1. PtCu3 in Pm-3m: PW91 lowest optical phonon at the zone centre (negative if imaginary) 122.1 cm⁻¹
2. rhombohedral Ge2TiSnO6 in R3m, #160: PBEsol volume 12.8 Å³/atom
3. hexagonal ReWS4 in P-6m2, #187, fixed TaWS4 cell: PBE net magnetic moment 0.09 μB/atom
4. cubic Ti2C in Fd-3m, #227, -1.5% (001) biaxial strain: PBE calculated band gap 0.00 eV
5. trigonal Cd2HgSeTe2 in P3m1, #156: revPBE+D3(BJ) lowest optical phonon at the zone centre (negative if imaginary) 13.49 cm⁻¹
6. monoclinic ZrNbO4 in P2_1, #4: MACE-MPA-0 (machine-learned potential) lowest optical phonon at the zone centre (negative if imaginary) 103.3 cm⁻¹
7. hexagonal PdNi in P-6m2, #187: LDA density of states within about 0.2 eV of the Fermi level 1.880 states/eV per atom, mean Fermi velocity 2.098 10⁵ m/s, spin polarisation near the Fermi level -81.18 %, largest spin moment on one atom 0.820 μB
8. face-centered cubic Be: AM05 calculated band gap 0.00 eV; vs experimental value: Be (P63/mmc): band gap 0 eV (a metal, no gap)
9. reidite-type HfSiO4: PBEsol lowest optical phonon at the zone centre (negative if imaginary) 148.6 cm⁻¹
10. tetragonal Ga6P5As in P-4m2, #115, under uniaxial strain of -0.5% in the [100] direction: HSE06@PBE calculated smallest direct gap 2.144 eV
11. trigonal Ce2HfO6 in P-3m1, #164: PBEsol0 calculated band gap 4.08 eV
12. hexagonal ordered Ni2Ge0.5Sn0.5 in P-6m2, #187, external pressure of 7.5 GPa: WC density of states within about 0.2 eV of the Fermi level 0.586 states/eV per atom
13. gamma-TeO2, +1% (100) biaxial strain: SevenNet-l3i5 (machine-learned potential) volume 17.1 Å³/atom; vs experimental value: unstrained TeO2 (P212121): volume 15.23 Å³/atom (diffraction)
14. trigonal ordered Hg0.5Zn0.5S in P3m1, #156: PBEsol volume 22.2 Å³/atom
15. triclinic ordered BaSi1.5Ge0.5 in P-1, #2: SevenNet-0 (machine-learned potential) shear modulus (Hill average) 13.59 GPa, Young's modulus (Hill average) 36.63 GPa, highest zone-centre vibration of the computed cell 328.3 cm⁻¹, energy relative to the Imm2 order -15.07 meV/atom
16. rhombohedral ordered GaSe0.75S0.25 in R3m, #160, +0.8% (0001) biaxial strain: PBE+D3(BJ) energy relative to the unstrained cell 0.921 meV/atom, mean in-plane stress, positive in tension 0.891 GPa